r2SCAN+rVV10 run on rhombohedral Pb3(PO4)2 finished: volume = 13 Å³ per atom; vs experiment: Pb3(PO4)2 (C2/c): volume = 13.91 Å³/atom (298 K, diffraction)
r2SCAN+rVV10 run on orthorhombic CrVTe2I (space group Pnma) finished: volume = 27 Å³ per atom
DFT-r2SCAN run on RhIrPt7B (space group R3m) finished: volume = 14 Å³ per atom
DFT-r2SCAN run on Ca2Zn2GeN4 (space group R-3m) finished: volume = 12 Å³ per atom
r2SCAN+rVV10 run on triclinic Gd3NCl6 (space group P-1) finished: volume = 24 Å³ per atom
DFT-PBE run on CeHg3Cd2Zn (space group Fmm2) finished: volume = 23 Å³ per atom
DFT-r2SCAN run on orthorhombic W2CoNiSi2 (space group Ama2) finished: volume = 12 Å³ per atom
DFT-r2SCAN run on rhombohedral LiPd6B (space group R-3) finished: volume = 14 Å³ per atom